Computed values

Pb5S3Se2 (R-3m)
functional: optB88-vdW
shear modulus (Hill average): 28.58 GPa
Young's modulus (Hill average): 71.71 GPa
elastic constant C11: 84.66 GPa
elastic constant C12: 25.56 GPa
elastic constant C13: 36.06 GPa

ZnRuSr2O6 (I4/m, #87)
functional: MACE-MPA-0 (machine-learned potential)
volume: 13 Å³/atom

CdMgLi2 (Fm-3m, #225), with the lattice vectors of Li2MgIn
functional: LAK
density of states within about 0.2 eV of the Fermi level: 0.337 states/eV per atom
mean Fermi velocity: 10.48 10⁵ m/s

ZnCdMg2Te4 (Pmm2, #25)
functional: GGA-PBEsol
hole mass (harmonic mean over directions): 0.279 m_e
shear modulus (Hill average): 14.31 GPa
Young's modulus (Hill average): 38.39 GPa
highest zone-centre vibration of the computed cell: 263.3 cm⁻¹
energy of mixing from Cd3ZnTe4 and Mg3ZnTe4 in the Pmm2 structure: 2.333 meV/atom
Poisson's ratio (Hill average): 0.341

β-TeO3
functional: LDA
volume: 11 Å³/atom
expt.: volume = 11.35 Å³/atom (diffraction)

Zn3SiGe2P6 (C2, #5)
functional: GGA-PBEsol
bulk modulus: 87 GPa

KCs3Te2 (P-4m2, #115)
functional: HSE06
calculated band gap: 2.5 eV

rhombohedral Bi2Te3 (R-3m, #166), uniaxially strained by +3% along [11-20]
functional: RS-DDH
calculated smallest direct gap: 0.480 eV
expt.: unstrained Bi2Te3 (R-3m): smallest direct gap = 0.18 eV

ZnPd2Au (I4/mmm, #139)
functional: HSE06
remark: doubtful: it includes the strain energy of another functional's geometry
formation energy: -0.5 eV/atom

SnGe6Si (I-4, #82), +3% isotropic strain within the (001) plane
functional: r²SCAN
remark: without LO-TO splitting
highest zone-center phonon: 352 cm-1

CaRb2BrClI2 (Immm, #71)
functional: r²SCAN
formation energy: -2.2 eV/atom

MoHf2Zr (P4/mmm, #123)
functional: HSE06
density of states within about 0.2 eV of the Fermi level: 1.230 states/eV per atom
mean Fermi velocity: 3.563 10⁵ m/s

NaGaSe2 (I-42d)
functional: r²SCAN
density: 3.940 g/cm³
mean distance to the nearest neighbour: 2.531 Å
lattice constant a: 6.635 Å
lattice constant c: 9.600 Å
mean distance from Ga to its 4 nearest neighbours: 2.409 Å

Zn2MgS3 (P3m1, #156), +1% biaxial strain in (0001), no Poisson relaxation
functional: r²SCAN
energy relative to the unstrained cell: 1.981 meV/atom
mean in-plane stress, positive in tension: 1.634 GPa

IrNaTe2 (P6_3/mmc, #194)
functional: vdW-DF3-opt2
calculated smallest direct gap: 0.550 eV

CaSr2BaSe4 (Cmmm, #65), +1.5% isotropic strain within the (010) plane
functional: TPSSh
calculated smallest direct gap: 2.775 eV